Task: estimate the HSE06 hybrid DFT result for orthorhombic Li₂NiO₂.
Answer: theoretical bandgap energy 3.78 eV

Task: estimate the AM05 result for In1 O1 Se2 Y1 (P4/nmm).
Answer: theoretical bandgap energy 0.74 eV

Task: estimate the HSEsol+SOC result for C2 Hf3 N1 (P3̄m1).
Answer: theoretical bandgap energy 0.00 eV

Q: What does PBE0 give for copper gallium aluminum oxide (Cu₂GaAlO₄) (Pnnm)?
A: The theoretical bandgap energy is 3.78 eV.
As measured, CuAl0.5Ga0.5O2 (alloy, R-3m) has a band gap of 2.84 eV (optical absorption).

Q: What does r2SCAN meta-GGA give for Cu2 Ge1 Mg1 Se3 Te1 (Cm) (same cell size and shape as MgCu₂SiSe₃Te)?
A: The theoretical bandgap energy is 0.51 eV.

Task: estimate the HSE06 hybrid DFT result for Cd1 Na2 Se2 Si1 Te2 (C2) (same cell size and shape as Ag₂CdSiSe₂Te₂).
Answer: theoretical bandgap energy 1.97 eV

Q: What does TASK give for B3 BeSe?
A: The theoretical bandgap energy is 3.97 eV.
When it is measured, the band gap is 4.2 eV.

Q: What does MVS give for barium rhodium silicide (Ba₂Rh₂Si) (R3̄m)?
A: The theoretical bandgap energy is 0.00 eV.

Task: estimate the mTASK result for Al5NAs3Sb (Cm).
Answer: theoretical bandgap energy 0.15 eV

Q: What does DFT-LDA give for As1 Nb4 P3 (Pmm2) (-1.5% (001) biaxial strain)?
A: The theoretical bandgap energy is 0.00 eV.

Q: What does HSE06 hybrid DFT give for intermetallic AuInSn (F4̄3m)?
A: The theoretical bandgap energy is 0.00 eV.

Q: What does HSEsol give for molybdenum gallium carbide (Mo₂GaC) (P6₃/mmc) (same cell size and shape as Hf₂GaC)?
A: The theoretical bandgap energy is 0.00 eV.
In experiments on unstrained Mo2GaC (MAX phase), the band gap is 0 eV (a metal, no gap).

Q: What does DFT (PBEsol) give for lutetium silver selenide (LuAgSe₂) (P2/m)?
A: The theoretical bandgap energy is 1.24 eV.

Q: What does DD-r2SCANH give for A-type Y₂O₃ (P3̄m1) (+0.8% (0001) biaxial strain)?
A: The theoretical bandgap energy is 6.72 eV.
In experiments on unstrained Y2O3 (Ia-3), the band gap is 5.6 eV (approximate value).

Task: estimate the DFT-LDA result for Mn1 O3 Si1 (Pmma) (same cell size and shape as CuSiO₃).
Answer: theoretical bandgap energy 0.00 eV

Q: What does DD-RSH-CAM give for zinc tin fluoride (ZnSnF₆) (R3̄) (+1.5% (0001) biaxial strain)?
A: The theoretical bandgap energy is 10.77 eV.

Task: estimate the evGW0@r2SCAN result for O5 S1 Se1 Tl2 (P1).
Answer: theoretical bandgap energy 5.15 eV

Q: What does HSE06 hybrid DFT give for VRh2Sn (I4/mmm)?
A: The theoretical bandgap energy is 0.00 eV.

Q: What does r2SCAN meta-GGA give for silver zinc vanadium oxide (AgZnVO₄) (I4̄) (-0.8% (100) biaxial strain)?
A: The theoretical bandgap energy is 2.44 eV.

Q: What does DD-r2SCANH+SOC give for Ag2 Br3 Cl2 Cs3 (I4/mmm) (uniaxial ε_[110] = +2%, ε⊥ = 0)?
A: The theoretical bandgap energy is 5.38 eV.

Task: estimate the SCAN0 result for As1 S2 Sb3 Se4 (Cm).
Answer: theoretical bandgap energy 1.17 eV

Task: estimate the r2SCAN meta-GGA result for C5 Si2 Ti1 W2 (P3m1).
Answer: theoretical bandgap energy 0.00 eV

Task: estimate the HSE06 hybrid DFT result for TlSe-type InGaSe₂.
Answer: theoretical bandgap energy 0.28 eV

Q: What does MS0 give for tin silicide (SnSi₃) (P4̄m2) (under an applied pressure of 0.5 GPa)?
A: The theoretical bandgap energy is 0.70 eV.

Q: What does HSE06 hybrid DFT give for Ag3 Sb1 Te4 (C2/m)?
A: The theoretical bandgap energy is 0.00 eV.

Task: estimate the HISS result for Ti2Rh2Co3Ni (Fmmm) (+2.4% uniaxial strain along [001], other dimensions held).
Answer: theoretical bandgap energy 0.00 eV

Q: What does r2SCAN+SOC give for potassium platinum sulfide (K₂PtS₂) (Cmc2₁)?
A: The theoretical bandgap energy is 1.52 eV.

Q: What does HLE16 give for O8 S1 Se1 Te2 (Cm)?
A: The theoretical bandgap energy is 3.18 eV.

Q: What does HSE06+D3(BJ) give for gallium sulfide (GaS) (R3m) (-1.5% (0001) biaxial strain)?
A: The theoretical bandgap energy is 2.48 eV.
Measurements on GaS (3-layer polytype, R3m) find a band gap of 2.53 eV (nanostructure, optical).

Task: estimate the r2SCAN meta-GGA result for Ca2RhPt3 (R-3m) (+2.25% shear strain between [1-100] and [0001]).
Answer: theoretical bandgap energy 0.00 eV

Task: estimate the HSE06 hybrid DFT result for Cd1 Se4 Te1 Zn4 (R3m) (+1.6% biaxial (112̄0) strain at constant perpendicular cell length).
Answer: theoretical bandgap energy 0.52 eV

Task: estimate the HSE06 hybrid DFT result for intermetallic TiRhAl₅ (P4/mmm).
Answer: theoretical bandgap energy 0.00 eV